Computed values

Within r2SCAN meta-GGA, MgTa2S6 (space group C2/m, no. 12) is found to have a volume per atom of 18 Å³/atom.

LiPt2O3(OH)3 (space group Cm, no. 8) was studied in r²SCAN+D4, where its volume per atom equals 9 Å³/atom.

Th2RhSi3 (space group Fmmm, no. 69) was studied in r2SCAN meta-GGA, where its net spin moment equals 0.0 μ_B/atom.

K2AgSb (space group Cmcm) was studied in r²SCAN+rVV10, where its ρ equals 3.83 g/cm³, its ΔE vs. competing phases equals -25 meV atom⁻¹ and its atomization energy per atom equals 2.43 eV atom⁻¹.

Ag2SrSiS4 (space group I-42m, no. 121) was studied in HSE06 hybrid DFT, where its net spin moment equals 0.0 μ_B/atom.

In experiments on RbAuTe (P63/mmc), the volume is 32.81 Å³/atom (diffraction). RbAuTe (space group P63/mmc, no. 194) was studied in r²SCAN+rVV10, where its volume per atom equals 33 Å³/atom.

Within GGA-PBE, Fe2VSi (space group Fm-3m, no. 225) (non-spin-polarized) is found to have a ρ of 7.16 g/cm³, an atomization energy per atom of 5.41 eV atom⁻¹ and a total density of states (TDOS) at EF of 1.66 per eV per atom.

Within r²SCAN+rVV10, rhombohedral perovskite cesium germanium chloride is found to have a net spin moment of 0.0 μ_B/atom.

Yb2VO4 (space group I41/acd, no. 142) was studied in r²SCAN+U, where its volume per atom equals 12 Å³/atom.

LiFe2P2 (space group P-4m2, no. 115) was studied in r2SCAN meta-GGA, where its heat of formation equals -0.4 eV atom⁻¹.

As measured, Zn3In2S6 (hexagonal) has a density of 4.31 g/cm³ (calculated from lattice parameters). Within r²SCAN+rVV10, Zn3In2S6 (space group P3m1) is found to have a ρ of 4.38 g/cm³, a ΔE vs. competing phases of 78 meV atom⁻¹ and an atomization energy per atom of 3.43 eV atom⁻¹.

NiTeO4 (space group P21/c, no. 14) was studied in a test of r²SCAN's magnetic order (no splitting calculated), where its average altermagnetic splitting ⟨ΔE⟩ from HSE06 equals 0.000 eV.

Within r²SCAN+rVV10, CsBr2 (space group I4/mmm, no. 139) is found to have a volume per atom of 42 Å³/atom.

Within r2SCAN meta-GGA, SrCaRe2O6 (space group Pmn21, no. 31) is found to have a net spin moment of 0.0 μ_B/atom.

Measurements on Bi2Ge3Te6 (R-3m) find a formation enthalpy of -266.9 kJ/mol, or -0.2515 eV/atom (powder, 298 K, EMF of concentration cells). Measurements on Bi2Ge3Te6 (R3m) find a volume of 28.37 Å³/atom (diffraction). Bi2Ge3Te6 (space group R-3m, no. 166) (compare: mixture) was studied in GGA-PBEsol, where its V_PBEsol equals 29.24 Å³/atom and its E_f (PBEsol) equals -0.145 eV atom⁻¹.

Within LAK, K2Mg3SiP4 (space group C222, no. 21) is found to have a heat of formation of -0.7 eV atom⁻¹.